| crystal | symmetry | system | method | calculated LDA band gap [eV] | measured |
|---|---|---|---|---|---|
| MgNi<sub>3</sub>C | Pm-3m | compare: mixture | DFT (LDA) | 0.00 | band gap 0 eV (a metal, no gap) |
| ZrPt<sub>5</sub>GaAl | I4mm | compare: mixture | DFT (LDA) | 0.00 | - |
| Sr<sub>5</sub>La<sub>7</sub>Cu<sub>12</sub>O<sub>36</sub> | C2 | compare: mixture | DFT (LDA) | 0.00 | - |
| BaAu<sub>2</sub> | P6/mmm | compare: mixture | DFT (LDA) | 0.00 | - |
| YPd<sub>2</sub>Sb | Fm-3m | compare: mixture | DFT (LDA) | 0.00 | - |
| PtGa | P2<sub>1</sub>3 | compare: structure | DFT (LDA) | 0.00 | band gap 0 eV (B20, a metal, no gap) |
| zinc-blende HgSe | - | compare: structure | DFT (LDA) | 0.00 | band gap 0.0 eV (zero-gap material) |